Simulation summary

[PBEsol] Ti2CrAg2 in I4/mmm, No. 139, P = 7.5 GPa: magnetic moment = 0.74 μ_B/atom
[CHGNet 0.3.0+D3(BJ) (machine-learned potential)] β-tridymite SiO2 in P63/mmc: cell volume per atom = 17.2 Å³ per atom [measured: volume 15.23 Å³/atom (diffraction)]